DFT results

According to rVV10, C<sub>3</sub>H<sub>5</sub>Sb<sub>3</sub>O<sub>8</sub> [Cmc2<sub>1</sub>, #36] (remark: doubtful) has a cell parameter along the c axis of 5.798 Å.
According to r²SCAN, Fe<sub>3</sub>Ni<sub>2</sub> [P4/mmm, #123] (+1.6% [100] uniaxial strain) has a cell parameter along the c axis of 17.87 Å, a density ρ of 8.296 g/cc, a mean nearest-neighbour distance of 2.502 Å, a shortest Fe–X distance (X in the first shell) of 2.496 Å, a maximum first-shell bond length around iron of 2.620 Å and a mean transverse strain ε<sub>trans</sub> of -0.457 %.
At the GGA-PBEsol level, KGdTe<sub>2</sub> [R-3m, #166] (+1% [1-100] uniaxial strain) shows a cell parameter along the c axis of 24.19 Å, a density ρ of 5.352 g/cc, a mean nearest-neighbour distance of 3.189 Å, a shortest Te–X distance (X in the first shell) of 3.093 Å, a maximum first-shell bond length around tellurium of 3.484 Å and a mean transverse strain ε<sub>trans</sub> of -0.278 %. In the lab, unstrained KGdTe2 (R-3m) shows c = 24.433 Å (single crystal, single-crystal X-ray diffraction).
At the r²SCAN+D3(BJ) level, C<sub>5</sub>H<sub>7</sub>N<sub>3</sub>O<sub>3</sub> [P2<sub>1</sub>/c, #14] (P = 2 GPa) shows a cell parameter along the c axis of 10.82 Å, a density ρ of 1.765 g/cc, a mean nearest-neighbour distance of 1.177 Å, a shortest H–X distance (X in the first shell) of 1.079 Å, a maximum first-shell bond length around hydrogen of 1.088 Å and a volumetric change of -9.613 %.
At the GGA-PBEsol level, Co<sub>4</sub>AgRu<sub>5</sub> [P4/mmm, #123] (-1% [100] uniaxial strain) shows a cell parameter along the c axis of 18.57 Å, a density ρ of 11.39 g/cc, a mean nearest-neighbour distance of 2.523 Å, a shortest Ag–X distance (X in the first shell) of 2.567 Å, a maximum first-shell bond length around silver of 2.873 Å and a mean transverse strain ε<sub>trans</sub> of 0.308 %.
According to r²SCAN, Li<sub>2</sub>MnSnSe<sub>4</sub> [I-4, #82] ((110)-plane biaxial strain: +3%) has a cell parameter along the c axis of 11.86 Å, a density ρ of 3.959 g/cc, a mean nearest-neighbour distance of 2.558 Å, a shortest Li–X distance (X in the first shell) of 2.569 Å, a maximum first-shell bond length around lithium of 2.655 Å and a strain perpendicular to the (110) plane of -2.476 %. Experimentally, unstrained Li2MnSnSe4 (orthorhombic) has a density of 4.126 g/cm³ (X-ray density).
At the r²SCAN level, Ta6Al7 [R-3m] (-1% uniaxial strain along [11-20]) shows a cell parameter along the c axis of 27.71 Å, a density ρ of 10.19 g/cc, a mean nearest-neighbour distance of 2.627 Å, a shortest Al–X distance (X in the first shell) of 2.503 Å, a maximum first-shell bond length around aluminum of 3.051 Å and a mean transverse strain ε<sub>trans</sub> of 0.240 %.
According to r²SCAN, YNiIn [P-62m, #189] ((10-10)-plane biaxial strain: +1%) has a cell parameter along the c axis of 3.804 Å, a density ρ of 7.183 g/cc, a mean nearest-neighbour distance of 2.790 Å, a shortest Y–X distance (X in the first shell) of 2.924 Å, a maximum first-shell bond length around yttrium of 3.292 Å and a strain perpendicular to the (10-10) plane of -1.048 %. Experimentally, unstrained YNiIn (Fe2P type, P-62m) has a = 7.486, c = 3.784 Å.